Calculated properties

the trigonal Mg2PCl(11-20) surface (P3m1) (7.9 Å film) was studied in TPSS, where its valence band maximum below the vacuum level equals 5.0 eV.

Within PET-OMAD-S (machine-learned potential), orthorhombic Rb2Pd3Se4 (Fddd) is found to have a mean atomic volume of 26 Å3/atom.

Within GGA-PBE, tetragonal K2ReI4Cl2 (I4/mmm) (remark: doubtful: the cell and its end members may not have kept one structure) is found to have an energy of mixing ΔE_mix (reference states: K2ReI6 and K2ReCl6, both in space group Fm-3m) of 7.950 meV atom⁻¹.

Within GGA-PBEsol, the PtCoO2 delafossite(11-20) surface (4.2 Å film) is found to have a density of states within about 0.2 eV of the Fermi energy of 0.942 states/eV per atom, a spin polarization near the Fermi level of -21.63 % and a maximum spin magnetic moment on a single atom of 1.566 Bohr magnetons.

Within GGA-PBEsol, the tetragonal Au2CuSn(1 1 0) surface (P4mm) (10.1 Å film) is found to have a density of states within about 0.2 eV of the Fermi energy of 0.386 states/eV per atom.

Within LDA, trigonal H2NiO2 (P-3m1) is found to have a CBM effective mass of 1.45 m_e.

A neutral Va_Mg center in rock-salt MgO (54-atom cell) was studied in r²SCAN, where its total magnetic moment per cell equals 2 Bohr magnetons and its maximum spin magnetic moment on a single atom equals 0.185 Bohr magnetons.

In substituting for Pb in ScPb2TaO6 (Amm2) (1 in 8) was studied in r²SCANh (remark: doubtful), where its calculated largest eigenvalue gap in the neighborhood of the Fermi level equals 1.512 eV.

Within HSE06@PBE, m-HfO2 is found to have a calculated lowest direct bandgap of 5.932 eV. In experiments on HfO2 (P21/c), the smallest direct gap is 5.61 eV (monoclinic, powder, 300 K, diffuse reflectance).

rhombohedral Hf3WC4 (R-3m) was studied in GGA-PBE, where its cell length a equals 3.236 angstrom and its c lattice constant equals 31.70 angstrom.

Within GGA-PBEsol, the monoclinic HfTiO4(0 0 1) surface (P2/c) (10.1 Å film) is found to have a calculated lowest direct bandgap of 2.240 eV.

Within PET-OMAD-S (machine-learned potential), In2GaAlSbAs3 (Cm) is found to have an enthalpy of formation of -0.2 eV/atom.

Within GGA-PBEsol, the orthorhombic SnSi3(0 1 0) surface (Fmm2) (14.5 Å film, hydrogen-capped) (remark: doubtful: it includes the strain energy of another functional's geometry) is found to have a surface formation energy with respect to the bulk and H2 molecules of 0.311 J/m^2.

Within GGA-PBEsol, the orthorhombic NiGe(1 0 0) surface (13.3 Å film) is found to have a density of states within about 0.2 eV of the Fermi energy of 0.460 states/eV per atom.

Within PBE+D3(BJ), a sheet of HfSSe (P2/m) (1 layer) is found to have a calculated lowest direct bandgap of 0.672 eV.

The (110) surface of TiTaRuCo (P4mm) (4.3 Å film) was studied in GGA-PBEsol, where its γ_surf equals 2.3 J/m^2.

hexagonal AlVC2 (P63mc) was studied in GGA-PBEsol, where its cell length a equals 3.292 angstrom, its c lattice constant equals 9.822 angstrom, its density equals 3.673 g/cm3, its average nearest-neighbor distance ⟨dNN⟩ equals 1.901 angstrom and its shortest interatomic distance equals 1.834 angstrom.

the orthorhombic PdAuSn8(0 1 0) surface (C222) (11.5 Å film) was studied in PET-OMat-S (machine-learned potential), where its γ_surf equals 0.3 J/m^2.

the cinnabar-type HgSe(10-10) surface (9.8 Å film) was studied in r²SCAN, where its γ_surf equals 0.3 J/m^2.

A sheet of TiWTe3S was studied in revPBE, where its density of states within about 0.4 eV of the Fermi energy equals 0.545 states/eV per atom.

Within GGA-PBE, GaAl2BN4 (Aem2) is found to have a cell length a of 6.025 angstrom, a b of 6.028 angstrom and a c lattice constant of 8.433 angstrom.

Within HSE06+D3(BJ), a Sc_Lu center in monoclinic LuInTa2O8 (P2) (1 in 4) is found to have a calculated largest eigenvalue gap in the neighborhood of the Fermi level of 5.337 eV and a calculated E_gap (HOMO-LUMO) of 5.337 eV.

A sheet of monoclinic Ge5SiP6 (Cm) (1 layer) was studied in PBE0@PBE, where its calculated lowest direct bandgap equals 3.199 eV.

Within SevenNet-0 (machine-learned potential), a Cl_C center (site 3 of 3) in rhombohedral Hf3ZrC3N (R3m) (1 in 12) is found to have a substitution energy E_sub of 0.7 eV.